| Crystal | Symmetry | System | Functional | Remark | Result | observed |
|---|---|---|---|---|---|---|
| TiGe | F-43m | - | PBE | doubtful: the cell is unstable against strain in DFT | elastic tensor component C11 51.95 GPa; elastic tensor component C12 64.96 GPa; elastic tensor component C44 -11.58 GPa | - |
| KF | Fm-3m | - | r2SCAN | - | V/N 18.8 Å³ per atom | volume = 19.11 Å³/atom (diffraction) |
| Sn2SSe3 | P3m1 | (0001)-plane biaxial strain: -1% | PET-OMat-S+D3(BJ) (machine-learned potential) | - | V/N 24.6 Å³ per atom | - |
| Zn8S5Se3 | P3m1 | +2% uniaxial strain parallel to [1-100] | Stillinger-Weber (force field) | - | V/N 21.1 Å³ per atom | - |
| NiAs-type CrSb | P6_3/mmc | -1% uniaxial strain parallel to [11-20] | WC | - | computed band-gap energy 0.00 eV | unstrained CrSb (P63/mmc): band gap = 0 eV (metallic, no gap) |
| MgSn2O5 | Cmcm | at 5 GPa | PBEsol | - | lattice parameter along the a axis 3.914 angstrom; lattice constant b 10.27 angstrom; unit-cell edge length c 10.10 angstrom; theoretical density 5.593 g/cm^3; average nearest-neighbor distance ⟨d_NN⟩ 2.001 angstrom; average nearest-neighbor distance at the 6-coordinate Sn site 2.069 angstrom | - |
| FeO | Fm-3m | - | r2SCAN | - | V/N 9.7 Å³ per atom | volume = 10.12 Å³/atom (298 K, diffraction) |
| Nb4Te3SSe4 | - | freestanding sheet, +1.6% uniaxial strain along the shortest lattice vector | LDA | doubtful | WF 5.18 eV | - |
| In6Se5S | - | freestanding sheet, +2.4% in-plane biaxial strain | LDA | - | CBM depth below vacuum 4.86 eV | - |
| tetragonal HfO2 | - | - | PBEsol | - | low-frequency dielectric constant 61.5 | HfO2 (phase not stated): static permittivity = 25 (298 K) |
| NiAs-type TiSb | P63/mmc | on the lattice of PtSb | LAK | doubtful | density of states within about 0.2 eV of the Fermi energy 0.575 states/eV per atom | - |
| SnSi2O6 | C222 | lattice fixed to that of GeSi2O6 | PBEsol | doubtful | m_h* (harmonic average over directions) 2.060 m_e | - |